Q: What does r²SCAN+rVV10 give for LiNbO3-type nickel titanium oxide?
A: The max. atomic moment is 1.59 μ_B, the net magnetization is 0.00 T and the ferromagnetic stabilization energy relative to the lowest competing magnetic order is -14 meV per magnetic atom.
In the lab, NiTiO3 (ilmenite, R-3) shows an ordered moment of 2.25 μB (for Ni). In the lab, NiTiO3 (R-3) shows a saturation moment per atom of 0.446 μB (in a saturating field, 1.5 K, pulsed-field magnetisation).

Task: estimate the r2SCAN meta-GGA result for silver copper oxide (Ag2Cu7O8) [C2/m] (remark: the magnetic order is undecided).
Answer: max. atomic moment 0.58 μ_B, net magnetization 0.00 T and magnitude of the spin polarisation P at the Fermi energy 0.0 %

Task: estimate the r²SCAN+rVV10 result for FeWO4Cl [P4/nmm].
Answer: max. atomic moment 3.82 μ_B, net magnetization 0.00 T and ferromagnetic stabilization energy relative to the lowest competing magnetic order -40 meV per magnetic atom

Task: estimate the DFT (PBE) result for Ba3VTe4Br [I4/mcm].
Answer: max. atomic moment 1.77 μ_B, net magnetization 0.07 T, magnitude of the spin polarisation P at the Fermi energy 100 % and ferromagnetic stabilization energy relative to the lowest competing magnetic order 1.3 meV per magnetic atom

Q: What does r2SCAN meta-GGA give for CuInCr4Se8 [F-43m]?
A: The max. atomic moment is 2.94 μ_B and the net magnetization is 0.46 T.

Q: What does r2SCAN meta-GGA give for nickel iron tin sulfide (NiFe2SnS6) [P-3m1]?
A: The max. atomic moment is 3.33 μ_B, the net magnetization is 0.00 T and the ferromagnetic stabilization energy relative to the lowest competing magnetic order is -184 meV per magnetic atom.

Q: What does r²SCAN+U give for zinc molybdenum oxide (ZnMo2O4) [Fd-3m]?
A: The max. atomic moment is 1.73 μ_B, the net magnetization is 0.00 T and the ferromagnetic stabilization energy relative to the lowest competing magnetic order is -226 meV per magnetic atom.

Q: What does r2SCAN meta-GGA give for Mn4Co3Al [Amm2]?
A: The max. atomic moment is 3.36 μ_B, the net magnetization is 1.20 T, the magnitude of the spin polarisation P at the Fermi energy is 99 % and the ferromagnetic stabilization energy relative to the lowest competing magnetic order is -142 meV per magnetic atom.

Task: estimate the DFT (PBE) result for Heusler Ni2MnSn [Fm-3m].
Answer: max. atomic moment 3.55 μ_B, net magnetization 0.86 T, magnitude of the spin polarisation P at the Fermi energy 25 % and ferromagnetic stabilization energy relative to the lowest competing magnetic order 61 meV per magnetic atom
As measured, it has a saturation magnetisation of 0.754 T (full Heusler, approximate value).

Q: What does r2SCAN meta-GGA give for cesium lithium iron sulfide (Cs2LiFe2S4) [C2]?
A: The max. atomic moment is 3.38 μ_B, the net magnetization is 0.00 T and the ferromagnetic stabilization energy relative to the lowest competing magnetic order is -216 meV per magnetic atom.

Task: estimate the r²SCAN+rVV10 result for rubidium manganese aluminum oxide (RbMn2AlO6) [Cm] (remark: the magnetic order is undecided).
Answer: max. atomic moment 2.55 μ_B, net magnetization 0.50 T and ferromagnetic stabilization energy relative to the lowest competing magnetic order 0.0 meV per magnetic atom

Task: estimate the r2SCAN meta-GGA result for the U-Np-Ti compound UNpTi [P-6m2].
Answer: max. atomic moment 2.04 μ_B, net magnetization 0.00 T and magnitude of the spin polarisation P at the Fermi energy 0.0 %

Q: What does r²SCAN+U give for CsV2F6 [Imma]?
A: The max. atomic moment is 2.02 μ_B, the net magnetization is 0.40 T, the magnitude of the spin polarisation P at the Fermi energy is 100 % and the ferromagnetic stabilization energy relative to the lowest competing magnetic order is 12 meV per magnetic atom.

Task: estimate the r2SCAN meta-GGA result for the Lu-Y-Fe-Co compound LuYFe3Co [P63mc].
Answer: max. atomic moment 2.67 μ_B, net magnetization 0.86 T, magnitude of the spin polarisation P at the Fermi energy 19 % and ferromagnetic stabilization energy relative to the lowest competing magnetic order 81 meV per magnetic atom

Task: estimate the r²SCAN+U result for iron vanadium oxide (Fe2VO5) [Cc].
Answer: max. atomic moment 3.91 μ_B, net magnetization 0.00 T and ferromagnetic stabilization energy relative to the lowest competing magnetic order -120 meV per magnetic atom

Task: estimate the r²SCAN+rVV10 result for sodium iron copper arsenide (Na2FeCuAs2) [Ibam].
Answer: max. atomic moment 3.06 μ_B, net magnetization 0.00 T, magnitude of the spin polarisation P at the Fermi energy 0.0 % and ferromagnetic stabilization energy relative to the lowest competing magnetic order -208 meV per magnetic atom

Task: estimate the r²SCAN+rVV10 result for dicalcium cuprate [Immm].
Answer: max. atomic moment 0.48 μ_B, net magnetization 0.00 T and ferromagnetic stabilization energy relative to the lowest competing magnetic order -85 meV per magnetic atom
Measurements on it find an ordered moment of 0.09 μB (quasi one-dimensional corner-sharing Cu-O chain structure, single crystal, for Cu, zero-field muon spin relaxation).

Q: What does r²SCAN+U give for barium iron ruthenium oxide (Ba2FeRuO6) [Fm-3m]?
A: The max. atomic moment is 3.94 μ_B, the net magnetization is 0.00 T and the ferromagnetic stabilization energy relative to the lowest competing magnetic order is -60 meV per magnetic atom.

Task: estimate the r²SCAN+rVV10 result for CuCrTeSe [P3m1].
Answer: max. atomic moment 3.13 μ_B, net magnetization 0.45 T, magnitude of the spin polarisation P at the Fermi energy 88 % and ferromagnetic stabilization energy relative to the lowest competing magnetic order 2 meV per magnetic atom

Task: estimate the r²SCAN+U result for barium cobalt manganese oxide (Ba2CoMnO6) [Pmma].
Answer: max. atomic moment 2.52 μ_B, net magnetization 0.00 T and ferromagnetic stabilization energy relative to the lowest competing magnetic order -60 meV per magnetic atom

Task: estimate the r2SCAN meta-GGA result for Mn2Fe2Se5 [P1].
Answer: max. atomic moment 4.05 μ_B, net magnetization 0.00 T and ferromagnetic stabilization energy relative to the lowest competing magnetic order -451 meV per magnetic atom

Q: What does r2SCAN meta-GGA give for Y12Co3Ni4 [R3]?
A: The max. atomic moment is 0.96 μ_B, the net magnetization is 0.00 T, the magnitude of the spin polarisation P at the Fermi energy is 0.0 % and the ferromagnetic stabilization energy relative to the lowest competing magnetic order is -15 meV per magnetic atom.

Task: estimate the r²SCAN+U result for Fe2OF4 [Cc].
Answer: max. atomic moment 3.98 μ_B, net magnetization 0.00 T and ferromagnetic stabilization energy relative to the lowest competing magnetic order -161 meV per magnetic atom

Q: What does DFT (PBE) give for RbMnO2 [I-42d]?
A: The max. atomic moment is 2.85 μ_B, the net magnetization is 0.00 T and the ferromagnetic stabilization energy relative to the lowest competing magnetic order is -55 meV per magnetic atom.

Task: estimate the r²SCAN+U result for potassium manganese palladium chloride (K2MnPdCl6) [P21/c].
Answer: max. atomic moment 4.46 μ_B and net magnetization 0.14 T

Task: estimate the r2SCAN meta-GGA result for Ti3O2F5 [Immm].
Answer: max. atomic moment 0.46 μ_B, net magnetization 0.00 T, magnitude of the spin polarisation P at the Fermi energy 0.0 % and ferromagnetic stabilization energy relative to the lowest competing magnetic order -5 meV per magnetic atom

Task: estimate the r²SCAN+U result for lithium iron gallium oxide (Li2FeGaO4) [Pc].
Answer: max. atomic moment 3.80 μ_B, net magnetization 0.00 T and ferromagnetic stabilization energy relative to the lowest competing magnetic order -0.5 meV per magnetic atom

Task: estimate the r2SCAN meta-GGA result for cobalt iron sulfide (Co3FeS8) [R-3].
Answer: max. atomic moment 1.06 μ_B, net magnetization 0.21 T, magnitude of the spin polarisation P at the Fermi energy 100 % and ferromagnetic stabilization energy relative to the lowest competing magnetic order 72 meV per magnetic atom

Q: What does r2SCAN meta-GGA give for TlMn2Cl6 [Pc]?
A: The max. atomic moment is 4.09 μ_B, the net magnetization is 0.46 T, the magnitude of the spin polarisation P at the Fermi energy is 100 % and the ferromagnetic stabilization energy relative to the lowest competing magnetic order is 33 meV per magnetic atom.

Q: What does r2SCAN meta-GGA give for chromium tungsten nitride (CrWN2) [Cmcm]?
A: The max. atomic moment is 2.85 μ_B, the net magnetization is 0.00 T, the magnitude of the spin polarisation P at the Fermi energy is 0.0 % and the ferromagnetic stabilization energy relative to the lowest competing magnetic order is -336 meV per magnetic atom.

Q: What does r2SCAN meta-GGA give for Na5Cr2Nb3O10 [P-6m2]?
A: The max. atomic moment is 2.41 μ_B, the net magnetization is 0.00 T and the ferromagnetic stabilization energy relative to the lowest competing magnetic order is -35 meV per magnetic atom.

Q: What does r2SCAN meta-GGA give for EuB2O4 [Pbcn] (remark: the magnetic order is undecided)?
A: The max. atomic moment is 6.76 μ_B, the net magnetization is 0.96 T and the ferromagnetic stabilization energy relative to the lowest competing magnetic order is 0.0 meV per magnetic atom.